Computed values

r2SCAN meta-GGA gives cubic Cd₂Sb₂O₇ (cadmium pyroantimonate) [Fd3̄m, #227] (remark: without LO-TO splitting) a highest phonon wavenumber at q = 0 (without LO–TO splitting) of 831 cm⁻¹.
DFT (PBEsol) gives Nb2CrMn [Fm-3m] (+2% uniaxial strain along [001]) (remark: without LO-TO splitting) a highest phonon wavenumber at q = 0 (without LO–TO splitting) of 265 cm⁻¹.
DFT (PBEsol) predicts that chalcopyrite ZnSiP2 [I-42d] (remark: without LO-TO splitting) has a highest phonon wavenumber at q = 0 (without LO–TO splitting) of 483 cm⁻¹. When it is measured, the highest zone-centre phonon is 494 cm⁻¹ (optical phonon spectroscopy).
DFT (PBEsol) predicts that SrCaAsBr [R3m] (remark: without LO-TO splitting) has a highest phonon wavenumber at q = 0 (without LO–TO splitting) of 205 cm⁻¹.
DFT (PBEsol) gives tetragonal AsCuMn [P4/nmm, #129] (-2% equibiaxial strain in (001)) (remark: not the ground state; without LO-TO splitting) a highest phonon wavenumber at q = 0 (without LO–TO splitting) of 260 cm⁻¹.
r2SCAN meta-GGA gives tetragonal GeMo [P4/nmm, #129] (remark: doubtful: the smearing may have much effect on the result; without LO-TO splitting) a highest phonon wavenumber at q = 0 (without LO–TO splitting) of 251 cm⁻¹.
HSE06 hybrid DFT predicts that tetragonal CuNbNi₂ [P4/mmm, #123] (remark: without LO-TO splitting) has a highest phonon wavenumber at q = 0 (without LO–TO splitting) of 229 cm⁻¹.
r2SCAN meta-GGA gives orthorhombic SnO₂ (stannic oxide) [Ima2, #46] (remark: without LO-TO splitting) a highest phonon wavenumber at q = 0 (without LO–TO splitting) of 879 cm⁻¹. In the lab, SnO2 (rutile, P42/mnm) shows a highest zone-centre phonon of 779.5 cm⁻¹ (powder, 80 K, Raman spectroscopy).
MACE-MPA-0 (machine-learned potential) gives tetragonal MoV₂Zn [P4/nmm, #129] (remark: without LO-TO splitting) a highest phonon wavenumber at q = 0 (without LO–TO splitting) of 264 cm⁻¹.
SevenNet-l3i5 (machine-learned potential) predicts that Mg2LaBiO6 [R-3] (remark: without LO-TO splitting) has a highest phonon wavenumber at q = 0 (without LO–TO splitting) of 584 cm⁻¹.
SevenNet-l3i5 (machine-learned potential) gives rutile molybdenum dioxide [P4₂/mnm, #136] ([110]–[001] shear strain: +3.6%) (remark: without LO-TO splitting) a highest phonon wavenumber at q = 0 (without LO–TO splitting) of 823 cm⁻¹. In the lab, MoO2 (monoclinic, P21/c) shows a highest zone-centre phonon of 740 cm⁻¹ (film, Raman spectroscopy).
DFT (PBEsol) predicts that tetragonal AsBaPt₂ [I4̄2d, #122] (-3% [110] uniaxial strain) (remark: without LO-TO splitting) has a highest phonon wavenumber at q = 0 (without LO–TO splitting) of 324 cm⁻¹.